First-principles data

Cu (space group Fm-3m), at 1.5 GPa | PW91 | density of states within about 0.2 eV of the Fermi level: 0.301 states/eV per atom | mean Fermi velocity: 11.00 10⁵ m/s | Drude plasma energy (mean over directions): 8.990 eV | resistivity times mean free path, ρλ (mean over directions): 6.735 10⁻¹⁶ Ω m²; vs measured: Cu (Fm-3m) at ambient pressure: plasma energy = 8.8 eV (Drude fit to optical data)
WP (space group P-6m2, no. 187) | vdW-DF-C09 | density of states within about 0.2 eV of the Fermi level: 0.378 states/eV per atom | mean Fermi velocity: 6.876 10⁵ m/s